We ran r2SCAN on SrNb2S6 (space group P-31m) and found that its strong-absorption onset (α = 10 μm⁻¹) is 1.401 eV, its R(589 nm) is 36.82 %, its refractive index at 589 nm is 2.998, its k at 589 nm is 1.732, its refractive index at 193 nm is 1.569 and its k at 193 nm is 1.344.
We ran LDA on C8H4N2S2 (space group P21/c) (at 4 GPa) (remark: doubtful) and found that its conduction-band effective mass is 3.94 m_0.
When CaF2 (space group Fm-3m) (+3% biaxial strain in the (110) plane) is calculated with HSE06, the conduction-band effective mass is 0.55 m_0.
When cinnabar (HgS) (space group P3221, No. 154) is calculated with GW (G0W0@r²SCAN), the calculated energy band gap is 2.8 eV. Experimentally, it has a band gap of 2.1 eV (red form).
We ran SevenNet-l3i5 (machine-learned potential) on HfTiCSi (space group R3m, No. 160) and found that its Voigt–Reuss–Hill shear modulus is 74.16 GPa, its E_Hill is 194.1 GPa, its C11 is 267.6 GPa, its C12 is 106.9 GPa, its C13 is 126.1 GPa and its C33 is 267.6 GPa.
We ran optB88-vdW on CsO2Cl (space group Cmcm, No. 63) (biaxial ε∥ = +3%, (100) plane) (remark: doubtful) and found that its conduction-band effective mass is 0.91 m_0.
We ran PET-MAD-S 1.6 (machine-learned potential) on In4Al2Sb3As3 (space group P-4m2, No. 115) and found that its bulk elastic modulus is 52 GPa.
When In2Ga2B4AsP7 (space group P1, No. 1) (P1 ordering, 32% unlike pairs) is calculated with GW (G0W0@HSE06) (remark: doubtful: a label or description may not fit the structure that was computed), the calculated minimum vertical band gap is 1.124 eV.
When CdB2O4 (space group Cccm, No. 66) is calculated with PBEsol, the k at 193 nm is 0.511.
We ran Stillinger-Weber (force field) on zinc blende GaN (space group F-43m, No. 216) (under uniaxial strain of +0.8% in the [110] direction) and found that its atomic volume is 12 Å³ per atom. Measurements on unstrained GaN (P63mc) find a volume of 11.52 Å³/atom (diffraction).
We ran LDA on Mo2Ru3 (space group P3m1) and found that its D(E) averaged from about 0.2 eV below to about 0.2 eV above EF is 0.929 states/eV per atom.
We ran PET-OMAD-S (machine-learned potential) on VTaSi (space group I4/mmm) and found that its formation energy is -0.3 eV atom⁻¹.
When Mg2Cd5STe6 (space group Cm) is calculated with MS-PBEl (remark: doubtful: it includes the strain energy of another functional's geometry), the formation energy is -0.6 eV atom⁻¹.
When a two-dimensional (2D) nanosheet of InGaSSe (ε_biax = -0.75% in plane) is calculated with GLLB-SC, the conduction-band effective mass is 0.36 m_0.
When LaGa6Al (space group P4/mmm, No. 123) (under uniaxial strain of +1% in the [110] direction) is calculated with PBEsol, the uniaxial stress σ (positive in tension) is -0.318 GPa.
We ran vdW-DF2 on Mn4FeNi3 (space group Pmmm, No. 47) (remark: doubtful: it includes the strain energy of another functional's geometry) and found that its formation energy is 0.1 eV atom⁻¹.
We ran HSE06 on Cs2SrClI3 (space group Immm, No. 71) and found that its calculated minimum vertical band gap is 4.864 eV.
We ran r²SCAN+D4 on hanawaltite (Hg7O3Cl2) (biaxial ε∥ = +2%, (001) plane) and found that its E_strain is 4.357 meV per atom and its average in-plane stress (tensile positive) is 1.589 GPa.
When Ba4NiP (space group P2/m, No. 10) (in the Ba4PtP lattice) is calculated with PBEsol+DMFT, the largest local d moment surviving at long times in the paramagnet is 0.017 μB, the max. instantaneous d moment is 0.771 μB and the quasiparticle mass renormalisation is 1.006.
We ran PET-MAD-S 1.6 (machine-learned potential) on NbV3O10 (space group P1, No. 1) (at 6 GPa) and found that its atomic volume is 12 Å³ per atom.
We ran r2SCAN on V5Se4 (space group I4/m) (at 8 GPa) and found that its atomic volume is 15 Å³ per atom.
We ran revTPSS on Sc4In2GaN7 (space group I4mm, No. 107) and found that its calculated minimum vertical band gap is 0.335 eV.
When Cr2FePt9 (space group P4/mmm, No. 123) is calculated with PBEsol, the frequency of the lowest Γ-point optical mode (negative values denote imaginary frequencies) is 65.85 cm^-1.
We ran r2SCAN on Zr3Bi2Sb (space group Cmcm, No. 63) and found that its lattice parameter a is 3.849 Å, its cell length b is 10.72 Å, its c is 14.43 Å, its density is 9.077 g/cm³ and its mean nearest-neighbor separation is 2.930 Å.